Computed values

Experiment gives YAsO4 (I41/amd) a volume of 12.40 Å³/atom (diffraction). When scheelite-type YAsO4 (I41/a) is calculated with r²SCAN+rVV10, the volume is 12 Å³/atom.

We ran r²SCAN+U on Mg3CrV16O36 (P1) and found that its volume is 12 Å³/atom.

Experimentally, TiS (P63/mmc) has a volume of 15.18 Å³/atom (diffraction). We ran r²SCAN on NiAs-type TiS and found that its volume is 15 Å³/atom.

When Au5Al (C2/m) is calculated with r²SCAN, the volume is 17 Å³/atom.

We ran r²SCAN+rVV10 on AgHg2GaSe4 (I-4) and found that its volume is 27 Å³/atom.

When PbTi9O20 (C2/m) is calculated with r²SCAN, the volume is 11 Å³/atom.

When Tm2GaTe (Cmcm) is calculated with r²SCAN, the volume is 25 Å³/atom.

When CoGa15Bi8P8 (C2) is calculated with r²SCAN+rVV10, the volume is 25 Å³/atom.